Calculated properties

[HSE06+D3] RhClI2 [C2/m, monoclinic]: cell parameter a = 6.675 angstrom, b-axis length = 11.10 angstrom, c lattice constant = 6.867 angstrom, crystallographic density Dx = 5.362 g/cm^3, mean nearest-neighbour (NN) spacing = 2.502 angstrom, conventional unit cell angle β = 107.3 degrees
[HSE] K2ZnBr4 [P21/m, monoclinic]: cell parameter a = 7.442 angstrom, b-axis length = 7.612 angstrom, c lattice constant = 9.167 angstrom, conventional unit cell angle β = 108.2 degrees; vs expt.: a = 7.215, c = 9.188 Å (X-ray diffraction, on the paper's own axes)
[r²SCAN] PtAgCuAl9 [P4mm, tetragonal], aluminum-site lead (site 9 of 9), 1/36 substitution: cell parameter a = 2.830 angstrom, c lattice constant = 23.50 angstrom, average distance from the impurity site to the 12 nearest atoms = 2.949 angstrom, relative change in volume per atom = 1.960 %
[r²SCAN] Ba3AlSn2O9 [P-3m1, trigonal]: cell parameter a = 5.741 angstrom, c lattice constant = 7.041 angstrom